According to HSE06, Ti3Se (R-3c, No. 167) has a ΔHf of -0.25 eV/atom.

At the SG4 level, ZrTa5Pt2 (P-4m2, No. 115) shows a ΔHf of -0.45 eV/atom.

According to r²SCAN, La5YO9 (P31m, No. 157) has a ΔHf of -3.70 eV/atom.

According to LAK, NaLiS (P4/nmm) has a ΔHf of -1.43 eV/atom.

At the r²SCAN+SOC level, AlRuGa (Cmcm, No. 63) shows a ΔHf of -0.56 eV/atom.

According to r²SCAN, MgHg3Se4 (Pm-3m) has a ΔHf of -0.43 eV/atom.

At the MACE-MPA-0 (machine-learned potential) level, ZrPbTeSe6 (Cm, No. 8) shows a ΔHf of -0.49 eV/atom.

According to PBEsol, SrCaAuP (F-43m) has a ΔHf of -0.89 eV/atom.

According to MACE-MPA-0 (machine-learned potential), Zn3Sn3Sb4P2 (Cm, No. 8) has a ΔHf of -0.06 eV/atom.

According to r²SCAN+D4, CsAg2TlCl4 (P2/m, No. 10) has a ΔHf of -1.15 eV/atom.

At the BEEF-vdW level, ZrC2 (P6/mmm, No. 191) shows a ΔHf of 0.68 eV/atom.

At the PBEsol level, SrSiF (R-3m, No. 166) shows a ΔHf of -2.14 eV/atom.

According to MACE-MPA-0 (machine-learned potential), HfPt (P4/nmm, No. 129) has a ΔHf of -0.98 eV/atom. In the lab, HfPt (Cmcm) shows a formation enthalpy of -226 kJ/mol (experimental value quoted from Gachon et al.).

According to vdW-DF-cx, Rb4SSe (P4/mmm, No. 123) has a ΔHf of -1.28 eV/atom.

According to r²SCAN, CaZnIn (C2/m, No. 12) has a ΔHf of -0.46 eV/atom.

At the BLYP level, Co2FeZn (P4/mmm, No. 123) shows a ΔHf of 0.01 eV/atom.